DFT results

Mg3Hg2ZnTe6 (P3m1, no. 156) by DFT (r2SCAN) => lowest optical phonon frequency at Γ (imaginary shown as negative) 17.16 cm-1, average lattice thermal conductivity at 300 K 1.622 W/mK, lattice thermal conductivity κ⊥ (normal to c) at 300 K 2.048 W/mK, κl,avg (300 K, no isotope scattering) 1.653 W/mK
SnHg2Cd2S5 (Imm2, no. 44) by DFT (LDA) => harmonic mean of the directional hole effective masses 1.727 m0
Sc2S3 (R-3, no. 148), under 2 GPa pressure by r²SCAN+D3(BJ) => atomic volume 21 Å3/atom
CaSiN2 (I-42d) by hybrid DFT (HSE06) => calculated direct band gap 5.577 eV; vs expt.: CaSiN2 (Pbca): optical gap 4.5 eV (at an unstated temperature, by diffuse reflectance)